When the barium scandium tantalum oxide Ba₂ScTaO₆ (space group #225) (on the lattice of Ba2GaTaO6) is calculated with HSEsol, the calculated min. direct gap is 4.702 eV. Experimentally, unstrained Ba2ScTaO6 (Fm-3m) has a band gap of 4.66 eV (powder, diffuse reflectance).
When the strontium hafnium tin oxide Sr₂HfSnO₆ (space group #127) is calculated with r2SCAN, the E_form is -3.13 eV/atom.